We ran LAK on SnCl2 (C2/m) (+2.4% biaxial strain in the (100) plane) and found that its calculated band gap is 2.4 eV. Measurements on unstrained SnCl2 (Pnma) find a band gap of 3.9 eV (300 K, diffuse reflectance).
When CdSe₃TeZn₃ (#8) (uniaxial strain ∥ [001]: +3%) is calculated with HSE06, the calculated band gap is 1.2 eV.
When HfTiCSb (P-6m2) is calculated with PBEsol, the calculated band gap is 0.0 eV.
We ran r²SCAN on BeAg2SnS4 (I-4) and found that its calculated band gap is 1.4 eV.